First-principles data

Calculations on AgCuO4 in Imma with MACE-MPA-0 (machine-learned potential) (remark: without LO-TO splitting) yield a highest optical phonon frequency at Γ of 575 cm-1.
With DFT (LDA), we obtain for B1 cesium fluoride a directional harmonic mean hole mass ⟨1/m$_h$*⟩⁻¹ of 1.747 m0.
Calculations on Sr$_2$OCl$_2$ in Cmmm, no. 65 with DFT (r2SCAN) yield a mass per unit volume of 3.619 g/cm³, a nearest-neighbor distance averaged over all atoms of 2.706 Å, a lattice parameter a of 5.064 Å, a b lattice parameter of 13.68 Å, a c lattice constant of 3.473 Å and a ⟨d⟩ from the Sr site to its 2 NNs of 2.412 Å.
Calculations on Sr$_2$NbZrO$_6$ in P4/mmm, no. 123 (P = 12 GPa) with DFT (PBEsol) yield a mean atomic volume of 12.7 Å3/atom.
With DFT (PBE), we obtain for YRh$_2$Ge$_2$ in I4/mmm, no. 139 a calculated VBM–CBM gap of 0.00 eV.
With DFT (PBEsol), we obtain for Hg$_2$ZnSe$_2$Te in Immm, no. 71 an E$_{form}$ of -0.14 eV/atom.
With DFT (PBE), we obtain for tungsten trioxide (WO$_3$) in Pm$\bar{3}$m, no. 221 (biaxially strained by +2% in the (110) plane) (remark: without LO-TO splitting) a highest optical phonon frequency at Γ of 566 cm-1.
With DFT (PBE), we obtain for Sr2TiSnO6 in Pmm2 a mean atomic volume of 13.2 Å3/atom.
Calculations on SnZrO3 in R3m (+1% biaxial strain in the (0001) plane) with DFT (PBEsol) yield a mean atomic volume of 14.6 Å3/atom.
With DFT (PBEsol), we obtain for Ba$_3$ZrTi$_2$O$_9$ in Amm2, no. 38 (biaxially strained by +2% in the (001) plane) a calculated direct gap E$_g$,dir of 2.211 eV.
With DFT (PBEsol), we obtain for 4H-SiC in P63mc a lattice parameter a of 3.080 Å, a c lattice constant of 10.08 Å, a mass per unit volume of 3.216 g/cm³ and a nearest-neighbor distance averaged over all atoms of 1.886 Å. Experiment gives it a = 3.07 Å (4H, 300 K) and a density of 3.2 g/cm³ (4-layer polytype, ceramic, sintered, mixed 4H/6H, powder with 1.69 wt% O).
Calculations on RuCo$_2$NiSi$_8$ in R3m, no. 160 with MACE-MPA-0 (machine-learned potential) yield a stiffness matrix element C44 of 47.53 GPa, a Poisson's ratio (Voigt–Reuss–Hill average) of 0.390, a longitudinal sound speed in the polycrystalline material of 6.659 km s⁻¹, a polycrystalline transverse sound velocity of 2.823 km s⁻¹ and an elastic-constant Debye temperature T$_D$ of 398.0 K.
With DFT (PBE), we obtain for K$_3$TiF$_7$ in P4/mbm, no. 127 a mean atomic volume of 17.0 Å3/atom.
Calculations on Al2GaInP4 in Pm (uniaxially strained by -1.5% along [010]) with GFN1-xTB (tight binding) yield an energy difference ΔE with respect to the unstrained lattice of 1.535 meV per atom and a uniaxial stress (tension positive) of -1.463 GPa.
Calculations on CdI2-type nickel ditelluride with vdW-DF2 yield a calculated VBM–CBM gap of 0.00 eV. Measurements on NiTe2 (P-3m1) find a band gap of 0 eV (a metal, no gap).
Calculations on MgPbO$_2$ in Amm2, no. 38 with PBE+D3(BJ) yield a mass per unit volume of 7.683 g/cm³, a nearest-neighbor distance averaged over all atoms of 2.154 Å, a lattice parameter a of 3.085 Å, a b lattice parameter of 3.074 Å, a c lattice constant of 12.01 Å and a ⟨d⟩ from the Pb site to its 5 NNs of 2.534 Å.